DFT results

With PET-OMat-S (machine-learned potential), we obtain for w-boron nitride (P6_3mc) ((0001) plane strained biaxially by -1.5%) a volume of 5.8 Å³/atom. As measured, unstrained BN (F-43m) has a volume of 5.91 Å³/atom (diffraction).
With RPBE, we obtain for beta-quartz germanium(IV) oxide a volume of 17.4 Å³/atom. Experiment gives GeO2 (P42/mnm) a volume of 9.26 Å³/atom (diffraction).
Calculations on ScSbO3 (R-3) with PBEsol yield a volume of 13.2 Å³/atom.
Calculations on InTe (indium(II) telluride) (Pnnm) with PBEsol yield a volume of 29.0 Å³/atom. Experiment gives InTe (Fm-3m) a volume of 29.22 Å³/atom (diffraction).
With PBE+D3, we obtain for NaCl-type lithium bromide a volume of 20.0 Å³/atom. When it is measured, the volume is 20.81 Å³/atom (diffraction).
Calculations on Hf2MoN3 (P-3m1) with PBE yield a volume of 11.2 Å³/atom.
Calculations on Au4InSn (C2) (+1.6% biaxial strain in the (001) plane) with PBEsol yield a volume of 19.4 Å³/atom.
With LDA, we obtain for InAlPSb (R3m) (-2% biaxial strain in the (0001) plane) a volume of 25.7 Å³/atom.
With PET-OMAD-S (machine-learned potential), we obtain for ordered Hf0.125Ti0.875N (P2/m) a volume of 9.6 Å³/atom.
With PBE+U, we obtain for CsRb2V3O6 (P1) a volume of 19.2 Å³/atom.
With SevenNet-l3i5 (machine-learned potential), we obtain for Mg2AgSn2 (I4_1/amd) a volume of 23.9 Å³/atom.
With LDA, we obtain for ScInAlN3 (P3m1) ((10-10) plane strained biaxially by -0.75%) a volume of 10.4 Å³/atom.
Calculations on cubic columbium carbide with PBEsol yield a volume of 11.0 Å³/atom. Experimentally, NbC (Fm-3m) has a volume of 11.16 Å³/atom (diffraction).
With GFN1-xTB (tight binding), we obtain for Ga3P2As (Cc) ((001) plane strained biaxially by -2%) a volume of 22.3 Å³/atom.
Calculations on CoNi4Pd5 (P-6m2) with PET-OMat-S (machine-learned potential) yield a volume of 13.3 Å³/atom.
With LDA, we obtain for AgIn3 (I4/mmm) a volume of 21.9 Å³/atom.
With PBEsol, we obtain for zincblende indium monoantimonide (F-43m) a volume of 34.3 Å³/atom. In experiments on InSb (F-43m), the volume is 34.12 Å³/atom (diffraction).
Calculations on CoCuGeSi (Pm) (+0.8% uniaxial strain along [010]) with PBEsol yield a volume of 13.0 Å³/atom.
Calculations on Al4AsPTe3 (P-6m2) with MACE-MPA-0 (machine-learned potential) yield a volume of 26.9 Å³/atom.
With r2SCAN, we obtain for alpha-calcium metal (-1% uniaxial deformation along [001]) a volume of 43.1 Å³/atom. Experimentally, unstrained Ca (Fm-3m) has a volume of 43.63 Å³/atom (299 K, diffraction).
Calculations on RuCoSi2 (P2_1) with PET-OMat-S (machine-learned potential) yield a volume of 12.1 Å³/atom.
Calculations on Ca3SnSe4 (Pmmm) with LDA yield a volume of 25.0 Å³/atom.
Calculations on beta-NaFeO2-type zinc germanium dinitride ((001) plane strained biaxially by -3%) with PET-OMAD-S (machine-learned potential) yield a volume of 10.8 Å³/atom. Measurements on unstrained ZnGeN2 (Pna21) find a volume of 11.40 Å³/atom (diffraction).
With MS2, we obtain for GaHF2 (P4/mmm) a volume of 12.7 Å³/atom.
Calculations on HfPbO4 (P-4m2) with PBEsol yield a volume of 12.0 Å³/atom.
With SevenNet-0 (machine-learned potential), we obtain for Si5C3Ge2 (I-4m2) (remark: doubtful: it relaxed to a cell whose proportions differ from the given one's by over 8%) a volume of 14.0 Å³/atom.
With MACE-MPA-0 (machine-learned potential), we obtain for ZrRu2Nb2N5 (Imm2) a volume of 10.9 Å³/atom.
Calculations on Fe2PtPd3Ni2 (Pmm2) (+1.6% biaxial strain in the (001) plane) with SevenNet-l3i5 (machine-learned potential) yield a volume of 13.8 Å³/atom.
Calculations on cubic rubidium cadmium trichloride with PET-OMAD-S (machine-learned potential) yield a volume of 27.7 Å³/atom. When RbCdCl3 (Pnma) is measured, the volume is 26.90 Å³/atom (diffraction).
With PBE, we obtain for PdNiSi (F-43m) a volume of 14.6 Å³/atom.
With PET-OMAD-S+D3(BJ) (machine-learned potential), we obtain for C3Si3N8 (P-6) a volume of 8.1 Å³/atom.
Calculations on Ga3AlP4 (Amm2) with PW91 yield a volume of 21.1 Å³/atom.